hcp hafnium metal (P63/mmc) by DFT (PBEsol) => DOS near EF (about ±0.2 eV) 0.797 states/eV per atom, Drude plasma energy ħω_p averaged over directions 4.240 eV, intraband plasma energy for polarisation parallel to the basal plane 4.153 eV, unscreened plasma frequency along c 4.408 eV, directionally averaged resistivity–mean free path product 13.56 10⁻¹⁶ Ω m², bulk resistivity × MFP, basal plane 15.09 10⁻¹⁶ Ω m²
CsCl-type YZn, +3% [001] uniaxial strain by DFT (PBE) => DOS near EF (about ±0.2 eV) 1.133 states/eV per atom, Fermi velocity averaged over the Fermi surface 2.874 10⁵ m/s, Drude plasma energy ħω_p averaged over directions 4.076 eV, intraband plasma energy for polarisation parallel to the basal plane 3.822 eV, unscreened plasma frequency along c 4.542 eV, directionally averaged resistivity–mean free path product 11.16 10⁻¹⁶ Ω m²
TiTa3 (Cmmm), using the TiMo3 cell parameters by DFT (PBE) => DOS near EF (about ±0.2 eV) 1.405 states/eV per atom, Fermi velocity averaged over the Fermi surface 3.955 10⁵ m/s
4H-metallic silver (P63/mmc) by optB86b-vdW => DOS near EF (about ±0.2 eV) 0.275 states/eV per atom, Fermi velocity averaged over the Fermi surface 13.66 10⁵ m/s
LiAg7 (Fm-3m) by AM05 => DOS near EF (about ±0.2 eV) 0.287 states/eV per atom, G_VRH 37.44 GPa, aggregate Young's modulus Y (VRH) 99.77 GPa, single-crystal elastic constant C11 122.5 GPa, single-crystal elastic constant C12 87.61 GPa, single-crystal elastic constant C44 62.03 GPa
RuTl2 (Fddd) by optB88-vdW (remark: doubtful) => DOS near EF (about ±0.2 eV) 0.203 states/eV per atom
Ru2CuNi (P3m1) by DFT (r2SCAN) => DOS near EF (about ±0.2 eV) 1.035 states/eV per atom, Fermi velocity averaged over the Fermi surface 3.258 10⁵ m/s, Drude plasma energy ħω_p averaged over directions 5.583 eV, intraband plasma energy for polarisation parallel to the basal plane 5.842 eV, unscreened plasma frequency along c 5.026 eV, directionally averaged resistivity–mean free path product 7.290 10⁻¹⁶ Ω m²
NbSiAs (P4/nmm), under biaxial strain of +2% in the (001) plane, other dimensions fixed by DFT (r2SCAN) => DOS near EF (about ±0.2 eV) 0.230 states/eV per atom, Drude plasma energy ħω_p averaged over directions 2.078 eV, intraband plasma energy for polarisation parallel to the basal plane 2.076 eV, unscreened plasma frequency along c 2.082 eV, directionally averaged resistivity–mean free path product 49.38 10⁻¹⁶ Ω m², bulk resistivity × MFP, basal plane 48.24 10⁻¹⁶ Ω m²
Ti4CN3 (P4/mmm) by DFT (r2SCAN) => DOS near EF (about ±0.2 eV) 0.385 states/eV per atom, G_VRH 208.3 GPa, aggregate Young's modulus Y (VRH) 503.7 GPa, single-crystal elastic constant C11 555.6 GPa, single-crystal elastic constant C12 179.8 GPa, single-crystal elastic constant C13 130.9 GPa
AlB2-type hafnium diboride (P6/mmm) by DFT (PBEsol) => DOS near EF (about ±0.2 eV) 0.100 states/eV per atom, G_VRH 254.0 GPa, aggregate Young's modulus Y (VRH) 575.9 GPa, single-crystal elastic constant C11 620.5 GPa, single-crystal elastic constant C12 70.27 GPa, single-crystal elastic constant C13 128.4 GPa; vs observed: shear modulus 223 GPa (ceramic), Young's modulus 500 GPa (polycrystal)
IrCuAl4 (I422) by DFT (r2SCAN) => DOS near EF (about ±0.2 eV) 0.324 states/eV per atom, Drude plasma energy ħω_p averaged over directions 5.770 eV, intraband plasma energy for polarisation parallel to the basal plane 6.133 eV, unscreened plasma frequency along c 4.965 eV, directionally averaged resistivity–mean free path product 12.00 10⁻¹⁶ Ω m², bulk resistivity × MFP, basal plane 10.61 10⁻¹⁶ Ω m²
HfMo3N4 (P-6m2) by DFT (PBEsol) => DOS near EF (about ±0.2 eV) 0.503 states/eV per atom, G_VRH 136.2 GPa, aggregate Young's modulus Y (VRH) 360.0 GPa, single-crystal elastic constant C11 560.8 GPa, single-crystal elastic constant C12 231.6 GPa, single-crystal elastic constant C13 225.0 GPa
ZrAl2 (zirconium dialuminide) (P6/mmm) by PW91 (remark: doubtful) => DOS near EF (about ±0.2 eV) 0.393 states/eV per atom
Ti2AlC MAX phase, (0001)-plane biaxial strain: +1% by DFT (r2SCAN) => DOS near EF (about ±0.2 eV) 0.318 states/eV per atom, strain energy Es 3.055 meV/atom, mean biaxial stress (tension positive) 3.502 GPa
MoB (molybdenum monoboride) (P-6m2) by DFT (r2SCAN) => DOS near EF (about ±0.2 eV) 0.878 states/eV per atom, Fermi velocity averaged over the Fermi surface 4.230 10⁵ m/s, Drude plasma energy ħω_p averaged over directions 6.909 eV, intraband plasma energy for polarisation parallel to the basal plane 6.331 eV, unscreened plasma frequency along c 7.940 eV, directionally averaged resistivity–mean free path product 5.441 10⁻¹⁶ Ω m²
NbTa3 (P4/mmm), on the lattice of NbMo3 by DFT (LDA) => DOS near EF (about ±0.2 eV) 1.213 states/eV per atom, Fermi velocity averaged over the Fermi surface 5.889 10⁵ m/s
Ti3Sb (Pm-3n) by DFT (PBE) => DOS near EF (about ±0.2 eV) 1.707 states/eV per atom
alpha-elemental tin (Fd-3m), (001)-plane biaxial strain: +1.5% by DFT (PBE) => DOS near EF (about ±0.2 eV) 0.098 states/eV per atom, strain energy Es 2.592 meV/atom, mean biaxial stress (tension positive) 0.764 GPa
body-centered cubic vanadium metal, 6 GPa by DFT (LDA) => DOS near EF (about ±0.2 eV) 1.704 states/eV per atom, Fermi velocity averaged over the Fermi surface 4.192 10⁵ m/s
Hf2TiN3 (I4/mmm) by DFT (PBEsol) => DOS near EF (about ±0.2 eV) 0.333 states/eV per atom, G_VRH 173.2 GPa, aggregate Young's modulus Y (VRH) 432.1 GPa, single-crystal elastic constant C11 528.2 GPa, single-crystal elastic constant C12 226.1 GPa, single-crystal elastic constant C13 119.5 GPa
TaInS2 (P-6m2) by revPBE => DOS near EF (about ±0.2 eV) 0.352 states/eV per atom, Fermi velocity averaged over the Fermi surface 4.932 10⁵ m/s
MoSi2-type Ti2Pd, (001)-plane biaxial strain: +0.75% by LDA (VWN) => DOS near EF (about ±0.2 eV) 0.626 states/eV per atom, Fermi velocity averaged over the Fermi surface 4.186 10⁵ m/s
NbC (P63/mmc) by DFT (r2SCAN) => DOS near EF (about ±0.2 eV) 0.416 states/eV per atom, G_VRH 134.5 GPa, aggregate Young's modulus Y (VRH) 352.2 GPa, single-crystal elastic constant C11 565.0 GPa, single-crystal elastic constant C12 179.8 GPa, single-crystal elastic constant C13 169.8 GPa; vs observed: NbC (Fm-3m): shear modulus 182 GPa, Young's modulus 580 GPa
Ti3CN2 (P-3m1), using the Hf3CN2 cell parameters by DFT (PBEsol) => DOS near EF (about ±0.2 eV) 0.496 states/eV per atom
C15 Rh2La (Fd-3m) by DFT (PBEsol) => DOS near EF (about ±0.2 eV) 0.476 states/eV per atom, Drude plasma energy ħω_p averaged over directions 3.554 eV, directionally averaged resistivity–mean free path product 18.13 10⁻¹⁶ Ω m²
fcc aluminium, 9 GPa by DFT (PBEsol) => DOS near EF (about ±0.2 eV) 0.364 states/eV per atom, Fermi velocity averaged over the Fermi surface 14.62 10⁵ m/s, Drude plasma energy ħω_p averaged over directions 12.34 eV, directionally averaged resistivity–mean free path product 5.129 10⁻¹⁶ Ω m²; vs observed: Al (Fm-3m) at ambient pressure: plasma energy 12.5 eV (Drude fit to optical data), product of resistivity and mean free path 7.6 10⁻¹⁶ Ω m² (single crystal, by Fuchs' model, residual resistivity against thickness)
PtCuAl3 (P3m1) by DFT (PBEsol) => DOS near EF (about ±0.2 eV) 0.201 states/eV per atom, Drude plasma energy ħω_p averaged over directions 5.378 eV, intraband plasma energy for polarisation parallel to the basal plane 5.630 eV, unscreened plasma frequency along c 4.837 eV, directionally averaged resistivity–mean free path product 16.11 10⁻¹⁶ Ω m², bulk resistivity × MFP, basal plane 14.86 10⁻¹⁶ Ω m²
HfTi2CN2 (P-3m1) by PW91 => DOS near EF (about ±0.2 eV) 0.338 states/eV per atom
Pd2AuSbSn (P3m1) by DFT (PBEsol) => DOS near EF (about ±0.2 eV) 0.391 states/eV per atom, single-crystal elastic constant C11 153.8 GPa, single-crystal elastic constant C12 124.2 GPa, single-crystal elastic constant C13 98.23 GPa, single-crystal elastic constant C33 183.6 GPa, single-crystal elastic constant C44 1.58 GPa
C54 titanium disilicide by DFT (PBE) => DOS near EF (about ±0.2 eV) 0.374 states/eV per atom
MgCNi3 (Pm-3m), (001)-plane biaxial strain: -2.4% by PW91 => DOS near EF (about ±0.2 eV) 0.846 states/eV per atom, strain energy Es 14.99 meV/atom, mean biaxial stress (tension positive) -9.369 GPa
HgGa2 (Fm-3m) by DFT (PBEsol) => DOS near EF (about ±0.2 eV) 0.352 states/eV per atom, G_VRH 3.17 GPa, aggregate Young's modulus Y (VRH) 9.33 GPa, single-crystal elastic constant C11 53.53 GPa, single-crystal elastic constant C12 50.56 GPa, single-crystal elastic constant C44 5.25 GPa